CaF2 (Fm-3m) / HSEsol / elastic constant C33: 175 GPa / elastic constant C44: 36.1 GPa / elastic constant C66: 36.1 GPa [expt.: C44 = 33.9 GPa (293 K), C66 = 33.8 GPa (fluorite, single crystal)]
stannite Cu2CdSnSe4 (I-42m) / r2SCAN0 / volume: 24 Å³ per atom [expt.: volume = 24.26 Å³/atom (diffraction)]
rock-salt RbBr (Fm-3m) / PET-OMat (a learned potential that was trained on PBE), at its own relaxed structure and not DFT's / volume: 43 Å³ per atom [expt.: volume = 40.65 Å³/atom (diffraction)]
Pb5Ge3O11 (P3) / vdW-DF2 / lattice constant a: 10.597 Å / lattice constant c: 11.094 Å [expt.: a = 10.19, c = 10.624 Å (ferroelectric, trigonal P3)]
L12 YPd3 (#221) / r2SCAN+rVV10 / energy of formation: -0.9 eV per atom [expt.: formation enthalpy = -316 kJ/mol (direct synthesis calorimetry)]
1T-stannic selenide (#164) / vdW-DF3-opt2 / computed least direct gap: 0.64 eV [expt.: smallest direct gap = 1.62 eV (optical measurement)]
Fe2P-type dinickel phosphide / r2SCAN+D3 / lattice constant a: 5.782 Å / lattice constant c: 3.327 Å [expt.: a = 5.864, c = 3.385 Å (hP9)]
thallium bismuth ditelluride (#166) / r2SCANh / lattice constant a: 4.544 Å / lattice constant c: 23.870 Å [expt.: a = 4.527 Å (X-ray diffraction)]
TlAsS2 (#14), after r2SCAN+rVV10 structural relaxation / HISS / computed least direct gap: 2.63 eV [expt.: band gap = 1.8 eV (lorandite)]
defect chalcopyrite mercury selenogallate (#82), after r2SCAN+rVV10 structural relaxation / PBE0 / computed least direct gap: 2.50 eV [expt.: smallest direct gap = 1.95 eV (thiogallate, 300 K, optical)]
Ba6SbB3S12 (P21/c) / LAK / volume: 27 Å³ per atom [expt.: volume = 25.59 Å³/atom (293 K, diffraction)]
gadolinium dicarbide (#139) / RPBE / volume: 15 Å³ per atom
double perovskite cesium sodium iron chloride / r2SCAN0 / energy of formation: -2.0 eV per atom
Na2In2GeS6 (#9) / r2SCAN / energy of formation: -0.9 eV per atom
cubic perovskite barium zirconium oxide / HSEsol (remark: the highest of several) / LO phonon at Γ: 717 cm⁻¹
cubic scandium sesquioxide / vdW-DF2 / lattice constant a: 10.018 Å [expt.: a = 9.847 Å (bixbyite)]
CsCuZrS3 (Cmcm) / r2SCAN+rVV10 / lattice constant a: 3.765 Å / lattice constant b: 15.307 Å / lattice constant c: 9.818 Å [expt.: a = 3.781 Å (single crystal, 293 K, single-crystal X-ray diffraction, on the paper's own axes)]
zinc-blende boron monophosphide / AM05 / TO phonon at Γ: 814 cm⁻¹ [expt.: zone-centre TO phonon = 101.7 meV (zincblende, 300 K)]
smithsonite (ZnCO3) (R-3c) / HSE06+D3 / energy of formation: -1.5 eV per atom [expt.: formation enthalpy = -812.78 kJ/mol (298.15 K)]
NaIn(TeO3)2 (#61) / PBE / computed least direct gap: 3.01 eV
YGa2 (#191) / revPBE / volume: 22 Å³ per atom [expt.: volume = 21.05 Å³/atom (diffraction)]
half-Heusler HfPdSn / r2SCAN / volume: 21 Å³ per atom [expt.: volume = 20.83 Å³/atom (diffraction)]
chalcopyrite zinc silicon diarsenide / HSEsol / static permittivity: 12
hexagonal phosphoric anhydride / B3LYP / computed least direct gap: 8.09 eV